{"compound": "AsP2TeY4", "space_group": "Cmmm, no. 65", "system": "on the lattice of Sc4AsP2Te", "method": "r2SCAN meta-GGA", "density of states within about 0.2 eV of the Fermi level [states/eV per atom]": 0.175}
{"compound": "BaIrRh", "space_group": "Imma", "method": "MS-B86bl", "volume [Å³/atom]": 20.0}
{"compound": "Rb2ZnBr4", "space_group": "I4/mmm", "method": "r2SCAN meta-GGA", "remark": "without LO-TO splitting", "highest zone-center phonon frequency [cm-1]": 149}
{"compound": "GaGeKS4", "space_group": "I-4, no. 82", "method": "DFT (PBEsol)", "remark": "without LO-TO splitting", "highest zone-center phonon frequency [cm-1]": 384}
{"compound": "PbZn2Te3", "space_group": "Imm2", "method": "PET-OMAD-S+D3(BJ) (machine-learned potential)", "remark": "without LO-TO splitting", "highest zone-center phonon frequency [cm-1]": 195}
{"compound": "AsSc4Se3", "space_group": "Cmmm, no. 65", "method": "PET-OMat-S (machine-learned potential)", "formation energy [eV/atom]": -1.57}
{"compound": "AlMgMn", "space_group": "Pmmm, no. 47", "method": "optB86b-vdW", "net magnetic moment [μB/atom]": 0.74}
{"compound": "Co2CuPt3", "space_group": "P4/mmm, no. 123", "method": "EAM (force field)", "volume [Å³/atom]": 12.9}
{"compound": "Al2S3", "space_group": "R-3c", "system": "at 4 GPa", "method": "r²SCAN+rVV10", "calculated band gap [eV]": 2.88, "lab value": "Al2S3 (wurtzite) at ambient pressure: band gap 4.1 eV (298 K)"}
{"compound": "Sc3HfN4", "space_group": "Cmmm", "method": "r2SCAN meta-GGA", "density [g/cm³]": 6.727, "mean distance to the nearest neighbour [Å]": 2.238, "lattice constant a [Å]": 6.367, "lattice constant b [Å]": 8.996, "lattice constant c [Å]": 3.184, "mean distance from the Hf site to its 6 nearest neighbours [Å]": 2.230}
{"compound": "CN2Ti2V", "space_group": "I4/mmm, no. 139", "method": "DFT (PBEsol)", "remark": "without LO-TO splitting", "highest zone-center phonon frequency [cm-1]": 695}
{"compound": "ordered Mo0.25W0.75", "space_group": "Immm, no. 71", "method": "optB88-vdW", "remark": "without LO-TO splitting", "highest zone-center phonon frequency [cm-1]": 245}
{"compound": "Al4GaN4P", "space_group": "P1, no. 1", "method": "r2SCAN meta-GGA", "highest zone-centre vibration of the computed cell [cm⁻¹]": 684.2, "energy of mixing from GaAl4P5 and GaAl4N5 in the I-4 structure [meV/atom]": 151.9}
{"compound": "N5Nb4Ti", "space_group": "Amm2, no. 38", "method": "r2SCAN meta-GGA", "density of states within about 0.2 eV of the Fermi level [states/eV per atom]": 0.392}
{"compound": "SnGe2O6", "space_group": "P-31m", "method": "DFT-LDA", "formation energy [eV/atom]": -1.93}
{"compound": "wurtzite CdTe", "space_group": "P63mc, no. 186", "system": "+3% biaxial strain in the (11-20) plane, other dimensions held", "method": "r²SCANh+SOC", "calculated band gap [eV]": 1.20, "lab value": "CdTe (wurtzite, P63mc): band gap 1.53 eV (nanostructure, micro-photoluminescence)"}